[PET-OMat-S (machine-learned potential)] IrGe4 (No. 152), under biaxial strain of -1.5% in the (0001) plane: volume = 18 Å³ per atom
[SevenNet-0 (machine-learned potential)] MoNi5 (No. 65): volume = 12 Å³ per atom
[CHGNet 0.3.0 (machine-learned potential)] Mn2AlB2 MAB phase, uniaxial strain ε = +2% along [001]: volume = 9 Å³ per atom; vs expt.: unstrained Mn2AlB2 (Cmmm): volume 9.35 Å³/atom (diffraction)
[r2SCAN+D3(BJ)] fcc Ar (No. 225) (remark: doubtful): volume = 37 Å³ per atom
[MEAM (force field)] Ni5Cu7 (No. 156): volume = 11 Å³ per atom
[MACE-MPA-0 (machine-learned potential)] Ta3Ni (No. 223): volume = 16 Å³ per atom
[r2SCAN+D3(BJ)] C8H8OSe2 (No. 2), external pressure of 0.5 GPa: volume = 10 Å³ per atom
[MACE-MPA-0 (machine-learned potential)] Sc3TiN2 (No. 194), external pressure of 6 GPa: volume = 14 Å³ per atom